Rb$_{3}$K$_{2}$CuSb$_{2}$ (rubidium potassium copper antimonide) (space group R$\bar{3}$m, no. 166) by HSE => theoretical widest gap near the Fermi level 1.441 eV, theoretical gap between filled and empty levels 1.441 eV
Rb-Cd-Zn-Sn compound Rb$_{4}$CdZnSn$_{2}$ (space group C2/m, no. 12), indium incorporated on the cadmium sublattice, dopant: In, 25% by HSE => theoretical widest gap near the Fermi level 0.404 eV, theoretical gap between filled and empty levels 0.000 eV
ilmenite CdSnO3 (space group R-3), Ag substituting for Sn, 25% Ag by DD-PBE0 => theoretical widest gap near the Fermi level 2.021 eV, theoretical gap between filled and empty levels 2.021 eV, net spin moment of the cell 1 μB, largest spin moment on one atom 0.265 μB [observed: undoped CdSnO3 (ilmenite, R-3): band gap 3.07 eV]
Cs4SSe (space group R-3m), O substituting for S, 1 in 4 by GGA-PBEsol => theoretical widest gap near the Fermi level 1.549 eV, theoretical gap between filled and empty levels 1.549 eV
MnCr$_{2}$S$_{4}$ (manganese chromium sulfide) (space group P$\bar{1}$, no. 2), neutral sulfur vacancy (4-fold site), 28-atom simulation cell by HSE => theoretical widest gap near the Fermi level 0.708 eV, theoretical gap between filled and empty levels 0.708 eV, net spin moment of the cell 0.000 μB, largest spin moment on one atom 4.289 μB
CaSr$_{2}$NAs (space group Imma, no. 74), phosphorus incorporated on the arsenic sublattice, 1 out of 8 by HSE12s => theoretical widest gap near the Fermi level 1.150 eV, theoretical gap between filled and empty levels 1.150 eV
Al$_{2}$NP (space group Pmn2$_{1}$, no. 31), neutral native nitrogen interstitial, 32-atom simulation cell by HSE => theoretical widest gap near the Fermi level 0.772 eV, theoretical gap between filled and empty levels 0.000 eV
AlGa$_{3}$AsSb$_{3}$ (space group Pmm2, no. 25), lead incorporated on the gallium sublattice (next to 4 Sb), 1 out of 12 by HSE => theoretical widest gap near the Fermi level 0.521 eV, theoretical gap between filled and empty levels 0.000 eV
SnCs$_{2}$Cl$_{4}$Br$_{2}$ (space group I4/mmm, no. 139), neutral native chlorine interstitial, 36-atom simulation cell by GW (G0W0 from r²SCAN) => theoretical widest gap near the Fermi level 2.930 eV, theoretical gap between filled and empty levels 2.930 eV
Na$_{4}$FeO$_{3}$ (sodium iron oxide) (space group Cc, no. 9), neutral sodium vacancy (site 4 of 4), 32-atom simulation cell by GGA-PBEsol => theoretical widest gap near the Fermi level 0.274 eV, theoretical gap between filled and empty levels 0.023 eV
AgHS (space group C2/m, no. 12), neutral silver vacancy, 24-atom simulation cell by GGA-PBEsol => theoretical widest gap near the Fermi level 0.686 eV, theoretical gap between filled and empty levels 0.000 eV
tetragonal SiS$_{2}$ (space group I$\bar{4}$2d, no. 122) by DD-r²SCANH => theoretical widest gap near the Fermi level 4.838 eV, theoretical gap between filled and empty levels 4.838 eV
zircon-type ScAsO4 (space group I41/amd), Si substituting for As, 16.7% Si by LDA => theoretical widest gap near the Fermi level 3.651 eV, theoretical gap between filled and empty levels 0.000 eV
CrLiP$_{2}$O$_{7}$ (space group P2$_{1}$, no. 4) by DSH => theoretical widest gap near the Fermi level 7.964 eV, theoretical gap between filled and empty levels 7.964 eV, largest spin moment on one atom 2.923 μB
Zn$_{6}$Mg$_{2}$S$_{2}$Te$_{5}$I (space group Cm, no. 8), intermediate defect pair by HISS (remark: doubtful) => theoretical widest gap near the Fermi level 1.956 eV
YSc$_{2}$Ga$_{3}$N$_{6}$ (yttrium scandium gallium nitride) (space group C2/m, no. 12), neutral gallium vacancy (site 1 of 2), 36-atom simulation cell by DSH => theoretical widest gap near the Fermi level 1.634 eV, theoretical gap between filled and empty levels 0.000 eV, largest spin moment on one atom 0.451 μB
delafossite InAgO$_{2}$, manganese incorporated on the indium sublattice, 1 out of 7 by DD-RSH-CAM (remark: doubtful) => theoretical widest gap near the Fermi level 2.470 eV [observed: undoped InAgO2 (R-3m): optical gap 1.9 eV (optical onset)]
K2SrTa2O7 (space group I4/mmm), neutral O vacancy (site 1 of 3), 24-atom cell by HLE17 (remark: doubtful: the moment doesn't fit the electron count, so bands are partly filled on this k-mesh) => theoretical widest gap near the Fermi level 2.594 eV, theoretical gap between filled and empty levels 0.000 eV [observed: undoped K2SrTa2O7 (I4/mmm): band gap 3.8 eV (powder, diffuse reflectance)]
YSc$_{7}$N$_{8}$ (yttrium scandium nitride) (space group Fm$\bar{3}$m, no. 225) by HSE => theoretical widest gap near the Fermi level 0.908 eV, theoretical gap between filled and empty levels 0.908 eV
BiTaO4 (space group P-1), C substituting for O (site 2 of 8), 6.25% C by DD-RSH-CAM => theoretical widest gap near the Fermi level 2.568 eV, theoretical gap between filled and empty levels 2.568 eV, net spin moment of the cell 2 μB, largest spin moment on one atom 1.169 μB [observed: undoped BiTaO4 (P-1): band gap 2.77 eV (powder, UV-visible diffuse reflectance)]
YLu$_{2}$TaO$_{7}$ (yttrium lutetium tantalum oxide) (space group Cmcm, no. 63), neutral antisite lutetium on the yttrium sublattice, 44-atom simulation cell by r²SCAN => theoretical widest gap near the Fermi level 3.779 eV, theoretical gap between filled and empty levels 3.779 eV
Cd$_{2}$SnO$_{4}$ (cadmium tin oxide) (space group Pbam, no. 55), zirconium incorporated on the cadmium sublattice, 1 out of 8 by HSE => theoretical widest gap near the Fermi level 1.607 eV, theoretical gap between filled and empty levels 0.000 eV
K$_{2}$P$_{3}$ (potassium phosphide) (space group Fmmm, no. 69) by HSE => theoretical widest gap near the Fermi level 1.333 eV, theoretical gap between filled and empty levels 1.333 eV
InSn11O6F6Br6 (space group P1) by HISS (remark: doubtful) => theoretical widest gap near the Fermi level 1.514 eV
GeAs$_{2}$Te$_{4}$ (space group R$\bar{3}$m, no. 166) by HSE => theoretical widest gap near the Fermi level 0.469 eV, theoretical gap between filled and empty levels 0.469 eV
NbVO5 (space group P4/nmm), neutral V interstitial, 28-atom cell by N12-SX (remark: doubtful) => theoretical widest gap near the Fermi level 1.061 eV
KLi$_{6}$BiO$_{6}$ (potassium lithium bismuth oxide) (space group R$\bar{3}$m, no. 166) by TM => theoretical widest gap near the Fermi level 2.568 eV, theoretical gap between filled and empty levels 1.996 eV
NaAlH4 (space group I41/a) by DD-RSH-CAM => theoretical widest gap near the Fermi level 7.342 eV, theoretical gap between filled and empty levels 7.342 eV
Li$_{2}$O (lithium oxide) (space group Fm$\bar{3}$m, no. 225), iron incorporated on the lithium sublattice, 1 out of 32 by sX-LDA (remark: doubtful) => theoretical widest gap near the Fermi level 4.123 eV [observed: undoped Li2O (Fm-3m): band gap 8.0 eV]
chalcopyrite AlCuSe$_{2}$ (space group I$\bar{4}$2d, no. 122) by HSE => theoretical widest gap near the Fermi level 2.298 eV, theoretical gap between filled and empty levels 2.298 eV [observed: band gap 2.7 eV]
AlGa$_{6}$P$_{6}$As (space group R3m, no. 160) by HSE => theoretical widest gap near the Fermi level 1.969 eV, theoretical gap between filled and empty levels 1.969 eV
Y6ScAlN8 (space group P2/m) by r²SCAN+D3(BJ) => theoretical widest gap near the Fermi level 0.577 eV, theoretical gap between filled and empty levels 0.577 eV